First-principles data

Calculations on In6NP3As2 in Pm, monoclinic with MACE-MPA-0+D3(BJ) (machine-learned potential) yield a volume of 24.5 Å³/atom.
Calculations on C4H6O2S2 in P-1, triclinic (at 1.5 GPa) with PET-MAD-S 1.6+D3(BJ) (machine-learned potential) yield a volume of 9.7 Å³/atom. Experimentally, C4H6O2S2 (P-1) at ambient pressure has a volume of 10.92 Å³/atom (153 K, diffraction).
With LDA, we obtain for ZrRhAl5 in P4/mmm (-0.8% biaxial strain in the (100) plane) a volume of 16.2 Å³/atom.
With PBEsol, we obtain for RbAuF6 in R-3, rhombohedral a volume of 16.1 Å³/atom.